In2AlBN4 [No. 6] / PET-MAD-S 1.6 (machine-learned potential) / volume: 11.4 Å³/atom
USbTe [No. 139] / LDA / volume: 25.8 Å³/atom; vs lab value: USbTe (P4/nmm): volume = 28.15 Å³/atom (diffraction)
Au2Ag3 [No. 139] / PBEsol / volume: 16.7 Å³/atom
Ni3Co2 [No. 65] / PET-OMat-S (machine-learned potential) / volume: 11.0 Å³/atom
ordered CdSe0.125S0.375Te0.5 [No. 6], under an applied pressure of 1 GPa / Stillinger-Weber (force field) / volume: 28.9 Å³/atom
NaVS2 [No. 160] / SevenNet-0 (machine-learned potential) (remark: not the ground state) / volume: 18.3 Å³/atom; vs lab value: volume = 16.98 Å³/atom (diffraction)
Cu3Au-type NiPt3 / PET-OMat-S (machine-learned potential) / volume: 14.5 Å³/atom
Ge3PbC6 [No. 160] / GFN1-xTB (tight binding) / volume: 12.0 Å³/atom
YCu4Al2 [No. 139] / PBEsol / volume: 14.6 Å³/atom
NbSi2C3 [No. 156], under an applied pressure of 3 GPa / PBEsol / volume: 11.3 Å³/atom
InB3P3As [Cm], at 2 GPa / r2SCAN / volume: 15.1 Å³/atom
LaRuPb [No. 129] / r2SCAN+rVV10 / volume: 25.7 Å³/atom
ordered PbSe0.5S0.5 [No. 123] / r2SCAN+rVV10 / volume: 27.6 Å³/atom
Ti3V3Ir2 [No. 155] / HISS / volume: 14.2 Å³/atom
CrAu2 [No. 139], uniaxial [001] strain of +2.4% / PBEsol / volume: 16.3 Å³/atom
Ca2Au4GaGe3 [No. 115], uniaxial [001] strain of +0.5% / PBEsol / volume: 20.2 Å³/atom
TiAg [No. 166] / EAM (force field) / volume: 17.7 Å³/atom; vs lab value: TiAg (P4/mmm): volume = 17.17 Å³/atom (diffraction)
Ge2SnS2Te [No. 156] / PBEsol / volume: 22.8 Å³/atom
TaW3Mo4Ru4Pt4 [Immm], -4.5% biaxial strain in the (001) plane / PET-OMat-S (machine-learned potential) / volume: 14.5 Å³/atom
HfTi4C5 [R-3m], -1.5% uniaxial strain along [11-20] / PBEsol / volume: 10.3 Å³/atom
MnAl (manganese aluminum) [No. 221] / HSE06 / volume: 15.0 Å³/atom
In2Al4P3Sb3 [No. 156] / TM / volume: 26.0 Å³/atom
Pt2Si [I4/mmm] / PET-OMat-S (machine-learned potential) / volume: 15.7 Å³/atom; vs lab value: volume = 15.49 Å³/atom (diffraction)
ordered Ta0.125Nb0.875 [No. 139] / GFN1-xTB (tight binding) / volume: 18.8 Å³/atom
Ba3NiO4 [No. 167], (0001)-plane biaxial strain: +1% / rigid-ion Morse (force field) / volume: 19.2 Å³/atom
Hf3Te2 [No. 139], (001)-plane biaxial strain: +2.4% / HSE06+D3(BJ) / volume: 23.6 Å³/atom
Cs2NaTa3O9 [No. 164] / PBEsol / volume: 13.3 Å³/atom
RhSn [Pnma], +1.2% biaxial strain in the (100) plane / r2SCAN / volume: 19.1 Å³/atom; vs lab value: unstrained RhSn (P213): volume = 16.92 Å³/atom (diffraction)
AgAu3Bi4O8 [No. 44] / MACE-MPA-0 (machine-learned potential) / volume: 18.6 Å³/atom
MoSe3 (molybdenum triselenide) [No. 62] / rev-vdW-DF2 / volume: 25.8 Å³/atom
L12 Pd3Sn [Pm-3m], -1% biaxial strain in the (001) plane / LAK / volume: 17.2 Å³/atom; vs lab value: unstrained Pd3Sn (Pm-3m): volume = 15.71 Å³/atom (diffraction)
GeSi3C3 [No. 160], under an applied pressure of 2.5 GPa / SevenNet-0 (machine-learned potential) / volume: 11.4 Å³/atom